Calculated properties

vdW-DF-cx predicts that orthorhombic B2InN3 (No. 42) (remark: doubtful) has a hole mass (harmonic mean over directions) of 1.064 m_e.

DFT-PBEsol gives tetragonal CuGa5S8 (No. 111) (same cell size and shape as CuGa5Se8) a calculated smallest direct gap of 0.612 eV.

DFT-r2SCAN gives A15 Nb3Sb ((111) in-plane biaxial strain of -1%) a lattice constant a of 5.263 Å, a density of 9.127 g/cm³, a mean distance to the nearest neighbour of 2.707 Å, a shortest distance from Nb to its first shell of neighbours of 2.631 Å, a longest distance from Nb to its first shell of neighbours of 3.264 Å and a strain normal to the (111) plane of 0.966 %. Experimentally, unstrained Nb3Sb (β-W, Pm-3n) has a = 5.263 Å and a density of 8.83 g/cm³.

PET-OMAD-S (machine-learned potential) predicts that Ge9Si (I-4m2) has an elastic constant C44 of 51.25 GPa.

DFT-PBE gives cubic TeZn (No. 216) (remark: doubtful) a static dielectric constant of 12. When TeZn (F-43m) is measured, the static permittivity is 10.1 (300 K).

r2SCAN+rVV10 gives WMo3SeTe7 (P3m1) (+1.5% biaxial strain in the (0001) plane) a mean electron effective mass of 0.46 electron masses.

HSE03 gives tetragonal Ba2O6TiZr (No. 123) (at a pressure of 16 GPa) a calculated smallest direct gap of 3.818 eV.

vdW-DF-C09 gives NiHf2 (Fm-3m) a formation energy of 0.0 eV per atom.

DFT-PBE gives cubic Cs4S4Sn (No. 215) a calculated band gap of 2.4 eV.

PBE0@PBE predicts that trigonal ordered Ga0.5Al0.5N (No. 156) (P3m1 chemical order, 50% hetero-pairs) has a calculated band gap of 4.7 eV.

DFT-PBE gives WPt (P4/mmm) a density of 20.18 g/cm³, a mean distance to the nearest neighbour of 2.745 Å, a lattice constant a of 2.745 Å, a lattice constant c of 4.140 Å and a mean distance from the Pt site to its 14 nearest neighbours of 2.960 Å.

PET-OMat-S (machine-learned potential) gives tetragonal Mn3Rh3Sn2 (No. 99) a volume of 16 Å³ per atom.

MACE-MPA-0+D3(BJ) (machine-learned potential) predicts that rhombohedral GaMgO4Sc (No. 160) has a formation energy of -2.9 eV per atom.

DFT (LDA) predicts that tetragonal ordered In0.75Ga0.25Se (No. 121) has a density of 6.181 g/cm³, a mean distance to the nearest neighbour of 2.644 Å, a lattice constant a of 7.803 Å, a lattice constant c of 6.442 Å and a mean distance from the Se site to its 2 nearest neighbours of 2.507 Å.

MACE-MPA-0 (machine-learned potential) gives monoclinic CdO3Sn (No. 8) a shear modulus (Hill average) of 42.47 GPa, a Young's modulus (Hill average) of 115.1 GPa, a Poisson's ratio (Hill average) of 0.355, a longitudinal speed of sound in a polycrystal of 5.178 km/s, a transverse speed of sound in a polycrystal of 2.455 km/s and an elastic Debye temperature of 348.3 K. When CdO3Sn (perovskite structure, Pnma) is measured, the longitudinal speed of sound is 6.33 km/s (polycrystal) and the transverse speed of sound is 3.38 km/s (polycrystal).

vdW-DF predicts that Sn3PtS8 (R-3m) (+0.8% biaxial strain in the (0001) plane) has an energy relative to the unstrained cell of 0.770 meV/atom and a mean in-plane stress, positive in tension of 0.609 GPa.

PET-OMat-S (machine-learned potential) gives TiW2NbO8 (Pmmm) (remark: doubtful: it relaxed to a cell whose proportions differ from the given one's by over 8%; without LO-TO splitting) a highest zone-center phonon frequency of 762 cm⁻¹.

DFT-PBE predicts that monoclinic HfS8Ti2V (No. 3) has a volume of 21 Å³ per atom.

DFT-r2SCAN predicts that orthorhombic HfO8SiTi2 (No. 47) (at a pressure of 5 GPa) has a mean electron effective mass of 1.05 electron masses.

MACE-MPA-0 (machine-learned potential) predicts that an atomically thin sheet of ordered Bi2Te1.5Se1.5 (biaxial in-plane strain ε = +2.25%) has an energy relative to the unstrained cell of 6.840 meV/atom and a mean in-plane stress, positive in tension of 1.437 N/m.

DFT-PBE gives monoclinic C2Sr a lowest optical phonon at the zone centre (negative if imaginary) of 52.36 cm⁻¹.

DFT-PBEsol gives monoclinic PbS3Se3Zn5 (No. 8) (same cell size and shape as PbCd5S3Se3) a calculated band gap of 1.4 eV.

revTPSS predicts that hexagonal AgAu4Sb (No. 187) (remark: doubtful: it includes the strain energy of another functional's geometry) has a formation energy of 0.0 eV per atom.

DFT-PBEsol predicts that LaB6 (Pm-3m) (-1% biaxial strain in the (111) plane) has a volume of 10 Å³ per atom. As measured, unstrained LaB6 (Pm-3m) has a volume of 10.26 Å³/atom (diffraction).